DFT results

1. fcc scandium(II) hydride: PET-OMAD-S (machine-learned potential) (remark: without LO-TO splitting) highest phonon wavenumber at q = 0 (without LO–TO splitting) 1193 cm⁻¹
2. MgCuBi (space group F-43m), on the lattice of MgCuSn: DFT (LDA) (remark: without LO-TO splitting) highest phonon wavenumber at q = 0 (without LO–TO splitting) 238 cm⁻¹
3. ScAu (space group Pm-3m): DFT-PBEsol (remark: without LO-TO splitting) highest phonon wavenumber at q = 0 (without LO–TO splitting) 150 cm⁻¹
4. Heusler ZrCu2Al: DFT-PBEsol (remark: without LO-TO splitting) highest phonon wavenumber at q = 0 (without LO–TO splitting) 264 cm⁻¹
5. Al2GaN3 (space group Immm), on the lattice of Sc2GaN3: DFT-r2SCAN (remark: without LO-TO splitting) highest phonon wavenumber at q = 0 (without LO–TO splitting) 502 cm⁻¹
6. 2H-copper indium oxide (space group P63/mmc): DFT-PBEsol (remark: without LO-TO splitting) highest phonon wavenumber at q = 0 (without LO–TO splitting) 710 cm⁻¹ [expt.: CuInO2 (3-layer polytype, R-3m): highest zone-centre phonon = 678 cm⁻¹ (powder, Raman)]
7. Ti2TaNbC4 (space group P4/mmm): DFT-r2SCAN (remark: without LO-TO splitting) highest phonon wavenumber at q = 0 (without LO–TO splitting) 679 cm⁻¹
8. Al2SbP (space group R-3m): DFT (LDA) (remark: without LO-TO splitting) highest phonon wavenumber at q = 0 (without LO–TO splitting) 310 cm⁻¹
9. Ti2RuAl (space group Fm-3m): PET-OMat-S (machine-learned potential) (remark: without LO-TO splitting) highest phonon wavenumber at q = 0 (without LO–TO splitting) 334 cm⁻¹
10. hexagonal Na3P (space group P63/mmc), +1% biaxial strain in the (0001) plane: DFT-PBEsol (remark: without LO-TO splitting) highest phonon wavenumber at q = 0 (without LO–TO splitting) 228 cm⁻¹
11. rhombohedral elemental antimony (space group R-3m), +2% biaxial strain in the (0001) plane, other dimensions held: DFT-PBE (remark: without LO-TO splitting) highest phonon wavenumber at q = 0 (without LO–TO splitting) 143 cm⁻¹ [expt.: unstrained Sb (A7 (Sb-I), R-3m): highest zone-centre phonon = 149.8 cm⁻¹ (300 K, Raman spectroscopy)]
12. B1 scandium(III) nitride: DFT-PBEsol (remark: without LO-TO splitting) highest phonon wavenumber at q = 0 (without LO–TO splitting) 306 cm⁻¹ [expt.: ScN (Fm-3m): highest zone-centre phonon = 340.7 cm⁻¹ (film, spectroscopic ellipsometry)]
13. TiAl (titanium monoaluminide) (space group P-3m1): PET-OMAD-S (machine-learned potential) (remark: without LO-TO splitting) highest phonon wavenumber at q = 0 (without LO–TO splitting) 338 cm⁻¹
14. TaWNbRu (space group F-43m): DFT-r2SCAN (remark: without LO-TO splitting) highest phonon wavenumber at q = 0 (without LO–TO splitting) 250 cm⁻¹
15. α-copper(I) gallium oxide, at 2.5 GPa: PET-OMAD-S (machine-learned potential) (remark: without LO-TO splitting) highest phonon wavenumber at q = 0 (without LO–TO splitting) 710 cm⁻¹ [expt.: CuGaO2 (rhombohedral delafossite, R-3m) at ambient pressure: highest zone-centre phonon = 729 cm⁻¹ (Raman spectroscopy)]
16. Hf2CuAl (space group Fm-3m): PET-MAD-S 1.6 (machine-learned potential) (remark: without LO-TO splitting) highest phonon wavenumber at q = 0 (without LO–TO splitting) 311 cm⁻¹
17. galena (lead monosulfide): DFT (LDA) (remark: without LO-TO splitting) highest phonon wavenumber at q = 0 (without LO–TO splitting) 79 cm⁻¹ [expt.: highest zone-centre phonon = 65 cm⁻¹ (at 300 K)]
18. BNO4 (space group I-4): DFT-PBEsol (remark: without LO-TO splitting) highest phonon wavenumber at q = 0 (without LO–TO splitting) 974 cm⁻¹
19. GaBPSb (space group P3m1): DFT (LDA) (remark: without LO-TO splitting) highest phonon wavenumber at q = 0 (without LO–TO splitting) 686 cm⁻¹
20. B2 CoGa (space group Pm-3m), on the lattice of CoAl: PET-OMat-S (machine-learned potential) (remark: without LO-TO splitting) highest phonon wavenumber at q = 0 (without LO–TO splitting) 244 cm⁻¹
21. B20 ruthenium monosilicide: DFT (LDA) (remark: without LO-TO splitting) highest phonon wavenumber at q = 0 (without LO–TO splitting) 451 cm⁻¹
22. Cu3Au-type PtCu3: DFT-PBEsol (remark: without LO-TO splitting) highest phonon wavenumber at q = 0 (without LO–TO splitting) 240 cm⁻¹
23. GaAlN2 (space group P4/mmm), -3% uniaxial strain along [001], other dimensions held: PET-OMat-S (machine-learned potential) (remark: without LO-TO splitting) highest phonon wavenumber at q = 0 (without LO–TO splitting) 705 cm⁻¹
24. Al3AsSb2 (space group P3m1), +3% uniaxial strain along [0001]: DFT-PBEsol (remark: without LO-TO splitting) highest phonon wavenumber at q = 0 (without LO–TO splitting) 341 cm⁻¹
25. AuCuSn2 (space group P-3m1): DFT-PBEsol (remark: without LO-TO splitting) highest phonon wavenumber at q = 0 (without LO–TO splitting) 212 cm⁻¹
26. AlN (space group F-43m): DFT (LDA) (remark: without LO-TO splitting) highest phonon wavenumber at q = 0 (without LO–TO splitting) 668 cm⁻¹ [expt.: AlN (F-43m): highest zone-centre phonon = 646 cm⁻¹ (film, infrared spectroscopic ellipsometry)]
27. ZnSe (zinc monoselenide), +2% biaxial strain in the (111) plane: Stillinger-Weber (force field) (remark: without LO-TO splitting) highest phonon wavenumber at q = 0 (without LO–TO splitting) 331 cm⁻¹ [expt.: unstrained ZnSe (zinc blende, F-43m): highest zone-centre phonon = 205 cm⁻¹ (powder, 300 K, Raman scattering)]
28. NbPd2 (space group Immm): DFT-PBEsol (remark: without LO-TO splitting) highest phonon wavenumber at q = 0 (without LO–TO splitting) 200 cm⁻¹
29. Ti2AgAl (space group I4/mmm): DFT-PBEsol (remark: without LO-TO splitting) highest phonon wavenumber at q = 0 (without LO–TO splitting) 325 cm⁻¹
30. rock-salt NaCl (space group Fm-3m), at 2 GPa: PET-OMAD-S (machine-learned potential) (remark: without LO-TO splitting) highest phonon wavenumber at q = 0 (without LO–TO splitting) 195 cm⁻¹ [expt.: NaCl (Fm-3m): highest zone-centre phonon = 164 cm⁻¹ (film, far-infrared transmission)]
31. cubic strontium difluoride, at 12 GPa: PET-OMAD-S (machine-learned potential) (remark: without LO-TO splitting) highest phonon wavenumber at q = 0 (without LO–TO splitting) 345 cm⁻¹ [expt.: SrF2 (fluorite, Fm-3m) at ambient pressure: highest zone-centre phonon = 383 cm⁻¹ (300 K)]
32. La3ScN (space group Pm-3m): DFT-PBEsol (remark: without LO-TO splitting) highest phonon wavenumber at q = 0 (without LO–TO splitting) 259 cm⁻¹